According to HSEsol, the (11-20) surface of CsCrTe2 in R-3m (4.1 Å film) has a magnetic moment per atom of 0.75 μ_B/atom.
At the PBEsol level, the (101) surface plane of tetragonal ordered Hf0.8Zr0.2Co in P4/mmm (d_slab = 9.2 Å) shows a magnetic moment per atom of 0.20 μ_B/atom.
At the r²SCAN+SOC level, tetragonal Np2SO in P4/mmm shows a magnetic moment per atom of 1.78 μ_B/atom.
At the r2SCAN level, the (100) surface plane of tetragonal Rh2EuGe2 in I4/mmm (d_slab = 4.1 Å) shows a magnetic moment per atom of 1.38 μ_B/atom.
According to r2SCAN, tetragonal Al4Ni2PtCo in P4mm has a magnetic moment per atom of 0.07 μ_B/atom.
At the PBEsol level, the (11-20) surface plane of rhombohedral VLa2MgO6 in R-3 (d_slab = 5.5 Å) shows a magnetic moment per atom of 0.10 μ_B/atom.
According to r2SCAN, the (100) surface plane of orthorhombic Co3Fe2Mn2 in Imm2 (d_slab = 6.1 Å) has a magnetic moment per atom of 2.56 μ_B/atom.
At the PBEsol level, cubic GaCo3 in Pm-3m shows a magnetic moment per atom of 0.98 μ_B/atom.
According to HSE06, tetragonal AlFeCo2 in I4/mmm has a magnetic moment per atom of 1.26 μ_B/atom. Measurements on AlFeCo2 (Fm-3m) find a saturation moment per atom of 1.317 μB.
At the r2SCAN level, the (11-20) surface plane of trigonal Co2Rh3Ru in P3m1 (d_slab = 6.6 Å) shows a magnetic moment per atom of 1.04 μ_B/atom.
According to r2SCAN, hexagonal Co3FeY2 in P63/mmc has a magnetic moment per atom of 0.91 μ_B/atom.
At the PBEsol level, tetragonal Ni12Co2TiZr in I4/mmm shows a magnetic moment per atom of 0.44 μ_B/atom.
At the r²SCAN-L level, trigonal Ga2CrS4 in P-3m1 shows a magnetic moment per atom of 0.54 μ_B/atom.
At the HSE06 level, the (10-10) surface plane of hexagonal cobalt monoxide in P63mc (d_slab = 4.7 Å) (remark: not the ground state) shows a magnetic moment per atom of 1.50 μ_B/atom.
According to r2SCAN, the (110) surface plane of tetragonal RuCrNb2 in P4/mmm (d_slab = 4.4 Å) has a magnetic moment per atom of 0.45 μ_B/atom.
According to r²SCAN+rVV10, the (100) surface plane of tetragonal Ga3Co4Ta in I4/mmm (d_slab = 8.2 Å) has a magnetic moment per atom of 0.40 μ_B/atom.